First-principles data

Compound & Symmetry & Case & lab value & Method & Remark & Result \\
\hline
GaAl$_{2}$P$_{3}$ & P3m1 & - & - & LDA & - & volume 19.9 Å³/atom \\
ordered PbS$_{0.25}$Se$_{0.5}$Te$_{0.25}$ & C2/m & - & - & PBE & doubtful: it includes the strain energy of another functional's geometry & formation energy -0.50 eV/atom \\
In$_{4}$BP$_{5}$ & Cm & biaxial ε$_{∥}$ = +2%, (001) plane & - & PBE & doubtful: the gap is so narrow that the bands may be inverted & electron effective mass 0.28 m_e \\
SnSi$_{5}$C$_{6}$ & C2 & biaxial ε$_{∥}$ = +0.8%, (100) plane & - & PBEsol & - & hole mass (harmonic mean over directions) 0.483 m_e; energy relative to the unstrained cell 2.173 meV/atom; mean in-plane stress, positive in tension 3.939 GPa \\
Na$_{2}$HgSiO$_{4}$ & C222$_{1}$ & - & - & LDA & doubtful: it includes the strain energy of another functional's geometry & formation energy -2.21 eV/atom \\
AuInNI & R3m & - & - & r2SCAN+D3(BJ) & - & formation energy 0.36 eV/atom \\
Au$_{4}$Ag$_{5}$Sb$_{3}$ & P3m1 & - & - & PBEsol & - & density 12.33 g/cm³; mean distance to the nearest neighbour 2.840 Å; lattice constant a 4.713 Å; lattice constant c 11.85 Å; mean distance from the Sb site to its first shell of neighbours 3.085 Å \\
Zn$_{3}$Cd$_{3}$STe$_{5}$ & Pmmm & - & - & PBE & - & volume 25.3 Å³/atom \\
WMoN2 & P63/mmc & +1.5% biaxial strain in the (0001) plane, other dimensions held & - & PBE & - & lowest optical phonon at the zone centre (negative if imaginary) 70.08 cm⁻¹ \\
AlZrN$_{2}$ & R$\bar{3}$m & - & - & PBE & - & computed band gap 0.00 eV \\
HfNb$_{5}$CN$_{5}$ & P4mm & - & - & PET-OMat-S (machine-learned potential) & without LO-TO splitting & highest zone-center phonon 674 cm-1 \\
CsMn2P2 & I4/mmm & spins alternating (100) planes & - & LDA & doubtful: it includes the strain energy of another functional's geometry & energy relative to the ferromagnetic start 68.03 meV per Mn atom \\
Cs$_{4}$GaPCl$_{12}$ & R$\bar{3}$m & - & - & SevenNet-0 (machine-learned potential) & doubtful: it relaxed to a cell whose proportions differ from the given one's by over 8%; without LO-TO splitting & highest zone-center phonon 451 cm-1 \\
HfTiVTe$_{6}$ & P3m1 & keeping the HfZrVTe$_{6}$ lattice & - & PBE+D3(BJ) & - & mean distance to the nearest neighbour 2.784 Å; mean distance from the Ti site to its 6 nearest neighbours 2.769 Å \\
Pb$_{2}$SnTiO$_{6}$ & P4/mmm & - & - & HSE06 & - & computed smallest direct gap 3.059 eV \\
InB$_{2}$N$_{2}$P & P3m1 & - & - & PBE & - & computed smallest direct gap 0.384 eV \\
Fe3NiP4 & Pm & -1.5% uniaxial strain along [100] & - & PBE & - & density of states within about 0.2 eV of the Fermi level 0.358 states/eV per atom \\
Cs3MnBr5 & I4/mcm & - & - & r²SCAN & doubtful & hole mass (harmonic mean over directions) 1.961 m_e \\
BeCo$_{2}$Si & Fm$\bar{3}$m & - & - & PBEsol & - & density of states within about 0.2 eV of the Fermi level 0.391 states/eV per atom; mean Fermi velocity 3.315 10⁵ m/s; Drude plasma energy (mean over directions) 4.523 eV; resistivity times mean free path, ρλ (mean over directions) 14.00 10⁻¹⁶ Ω m² \\
beta-BiI & C2/m & +0.5% biaxial strain in the (100) plane & BiI (beta, monoclinic base-centred, C2/m): a = 14.353, b = 4.423, c = 10.476 Å (single crystal, 296 K, single-crystal X-ray diffraction, on the paper's own axes) & r2SCAN+D3(BJ) & - & lattice constant a 14.77 Å; lattice constant b 4.400 Å; lattice constant c 10.66 Å; density 6.789 g/cm³; mean distance to the nearest neighbour 3.084 Å; shortest distance from I to its first shell of neighbours 3.113 Å \\
Pb$_{2}$SnNbO$_{6}$ & P4/mmm & - & - & MACE-MPA-0 (machine-learned potential) & - & volume 14.0 Å³/atom \\
ordered TiS$_{0.25}$Se$_{0.25}$Te$_{1.5}$ & Pm & - & - & rev-vdW-DF2 & - & density of states within about 0.4 eV of the Fermi level 0.642 states/eV per atom \\
Pd5AlI2 & - & sheet, +1.5% uniaxial strain in its plane, at right angles to a shortest lattice vector & - & PBEsol & - & energy relative to the unstrained cell 1.031 meV/atom; uniaxial stress, positive in tension 1.139 N/m \\
AgCu2In & Pm & - & - & PBE & - & density of states within about 0.2 eV of the Fermi level 0.334 states/eV per atom \\